Simulation summary

crystal; space group; case; observed; theory; remark; atomic volume [Å^3/atom]
c-Zr3N4; I-43d; +0.5% biaxial strain in the (110) plane; unstrained Zr3N4 (I-43d): volume 10.94 Å³/atom (diffraction); AM05; -; 10.8
BaGe2Sn3; P6/mmm; -; -; SevenNet-0 (machine-learned potential); -; 29.0
1T-PtSe2; P-3m1; -; volume 20.18 Å³/atom (diffraction); rev-vdW-DF2; -; 20.6
ordered Sn0.125Si0.875; Cm; -; -; DFT (PBEsol); -; 21.6
Nd2AuZnSi2; P-6m2; -; -; HSE03; doubtful: the cell isn't fully relaxed; 23.1
CaAlAs; I4/mmm; -; -; r2SCAN meta-GGA; -; 21.5
Ir2Si3; P-3m1; -; -; HSE06 hybrid DFT; -; 14.4
Cu2ZnI4; P-42m; -; -; HSE06 hybrid DFT; -; 31.4
Pb2Zn2S3Se; P3m1; -; -; WC; -; 26.4
CaMg3AsSe2Cl; Immm; -; -; PET-OMAD-S (machine-learned potential); -; 21.7
RbNaZn2P2; P4mm; -; -; DFT-LDA; -; 21.2
LiAuP2; C2/m; -; -; r2SCAN meta-GGA; -; 19.1
InGaAl2N4; P-42m; -; -; PET-OMat-S (machine-learned potential); -; 12.1
NbRhCo4; F-43m; -; -; HSEsol; -; 12.3
BeZnTe2; P-4m2; -; -; PET-OMat-S+D3(BJ) (machine-learned potential); -; 24.9
AuAl4Si; P4/mmm; -; -; HSE06 hybrid DFT; -; 18.1